When PdO₂ in R3̄m, no. 166 (fixed NiO₂ cell) is calculated with HSE06+D3, the average nearest-neighbor distance is 1.944 Å and the average Pd-site bond length (6 nearest neighbors) is 1.944 Å.
In the lab, Ag2HgI4 (P-42m) shows a volume of 36.41 Å³/atom (diffraction). When Ag₂HgI₄ in P4̄2m, no. 111 is calculated with GGA-PBEsol, the V/N is 36.2 Å3/atom.
We ran mBJ on LuGaB₂O₆ in R3̄, no. 148 and found that its conduction-band effective mass is 0.60 m0.
In experiments on InAs (phase not stated), the band gap is 0.36 eV (typical value). We ran HISS on rocksalt InAs and found that its computed energy gap is 0.00 eV.
When Mg4IrPdIn2 in P-6m2 (on the lattice of Mg4IrNiIn2) is calculated with LDA, the electronic DOS in a window of about ±0.2 eV centered on the Fermi energy is 0.484 states/eV per atom.
When K₃BrCl₂F₆ in C2/m, no. 12 is calculated with HSE, the ΔH_mix relative to KClF₂ (R3̄m) and KBrF₂ (R3̄m) is 0.718 meV atom⁻¹.
When YBrCl₂ in P1, no. 1 is calculated with r²SCAN+D3(BJ)-ATM, the ΔH_f is -2.58 eV atom⁻¹.
When Cs₃Au₂Br in Immm, no. 71 (P = 2 GPa) is calculated with GGA-PBEsol, the min. optical phonon freq. at Γ (imag. as negative) is 15.67 1/cm.
When unstrained CdSe (P63mc) is measured, the volume is 28.05 Å³/atom (diffraction). When hexagonal CdSe (-0.8% biaxial strain parallel to (112̄0)) is calculated with GGA-PBEsol, the V/N is 28.1 Å3/atom.
We ran GGA-PBEsol on MnAl5 in P-62m (+0.5% biaxial strain in the (0001) plane) (remark: without LO-TO splitting) and found that its highest optical phonon frequency at Γ is 417 1/cm.
When K₂TeBr₄I₂ in I4/m, no. 87 (-1.5% biaxial strain parallel to (001)) is calculated with PET-MAD-S 1.6 (machine-learned potential), the strain energy E_s is 0.869 meV atom⁻¹ and the mean in-plane stress σ_∥ (positive = tensile) is -0.262 GPa.
We ran r²SCAN+D3(BJ) on Cu2GaAlSe4 in I-4 (+5.4% shear strain between [110] and [001]) and found that its strain energy E_s is 8.555 meV atom⁻¹ and its shear stress τ is 2.373 GPa.
We ran mBJ on Ca₆Se₃TeS₂ in C2/m, no. 12 and found that its directionally averaged hole effective mass (harmonic mean) is 0.593 m0.
We ran HSE on Cd₃SnSe₄ in I4̄2m, no. 121 (fixed Cd₃ZnSe₄ cell) and found that its average nearest-neighbor distance is 2.584 Å and its average Sn-site bond length (4 nearest neighbors) is 2.776 Å.
When YTi₂Al₆ in P6/mmm, no. 191 (fixed YSc₂Al₆ cell) is calculated with PBEsol+DMFT, the maximum dynamically screened moment of a d shell in the paramagnetic state is 0.272 μ_B, the maximum instantaneous local moment of a d shell is 1.704 μ_B and the quasiparticle mass renormalisation is 1.221.
When In₂Al₃GaP₄Sb₂ in Cm, no. 8 is calculated with LDA (remark: doubtful: it includes the strain energy of another functional's geometry), the ΔH_f is -0.26 eV atom⁻¹.
We ran HSE on MgRuO₄F in C2/m, no. 12 and found that its maximum atom-resolved spin moment is 0.428 μ_B.
We ran HSE on CoAuIn₃ in P3m1, no. 156 (remark: doubtful: it includes the strain energy of another functional's geometry) and found that its ΔH_f is 0.04 eV atom⁻¹.
We ran r²SCAN-L on CrRu2Zn in Fm-3m (at 10 GPa) and found that its electronic DOS in a window of about ±0.2 eV centered on the Fermi energy is 0.703 states/eV per atom and its avg. Fermi velocity v_F is 2.774 10⁵ m/s.
When Cu₂ZnSiSTe₃ in Cm, no. 8 is calculated with HSE, the computed energy gap is 1.20 eV.
We ran GGA-PBEsol on Ta₄Nb₃ in R3̄m, no. 166 and found that its V/N is 17.6 Å3/atom.
We ran r²SCAN on Ta₂CuAl₅ in P4/mmm, no. 123 (fixed Mo₂CuAl₅ cell) and found that its electronic DOS in a window of about ±0.2 eV centered on the Fermi energy is 0.518 states/eV per atom.
When NbPt₂ in Immm, no. 71 is calculated with LDA, the electronic DOS in a window of about ±0.4 eV centered on the Fermi energy is 0.565 states/eV per atom.
When BaIrNiGa in R3m, no. 160 is calculated with GGA-PBEsol, the electron-phonon resistivity at 300 K is 80.9 micro-ohm cm.
When SnTaGe₂ in P3m1, no. 156 is calculated with r²SCAN, the ΔH_f is 0.33 eV atom⁻¹.
When Mg₂Ti₂Au₂AgZn in P4̄m2, no. 115 is calculated with PET-MAD-S 1.6 (machine-learned potential), the Hill-averaged shear modulus G_H is 32.14 GPa, the E_Hill is 87.05 GPa, the C11 is 164.5 GPa, the C12 is 42.47 GPa, the C13 is 91.25 GPa and the C33 is 117.0 GPa.
We ran PET-OMAD-S (machine-learned potential) on TiTaMoRh in F4̄3m, no. 216 and found that its ΔH_f is -0.44 eV atom⁻¹.
When Ca3In2O6 in I4/mmm (at 6 GPa) is calculated with LDA, the average ε_∞ is 4.286, the static refractive index n(0) averaged over directions is 2.070 and the signed birefringence (n_ε − n_ω) is -0.050.
We ran GGA-PBEsol on CoAu₃ in P4/mmm, no. 123 (remark: not the ground state) and found that its speed of sound (longitudinal, polycrystalline) is 3.612 km s⁻¹, its polycrystalline shear wave velocity is 1.459 km s⁻¹ and its θ_D^el is 197.4 K.
We ran GGA-PBEsol on HfTiNbN₃ in I4mm, no. 107 and found that its V/N is 10.5 Å3/atom.
We ran HSE on BaCd₂ in P6/mmm, no. 191 (remark: doubtful: it relaxed to a cell whose proportions differ from the given one's by over 8%) and found that its ΔH_f is -0.33 eV atom⁻¹.
We ran HSE on Sr₂LaTaO₆ in C2/m, no. 12 (fixed Ba₂LaTaO₆ cell) and found that its average nearest-neighbor distance is 2.176 Å and its average Sr-site bond length (5 nearest neighbors) is 2.642 Å.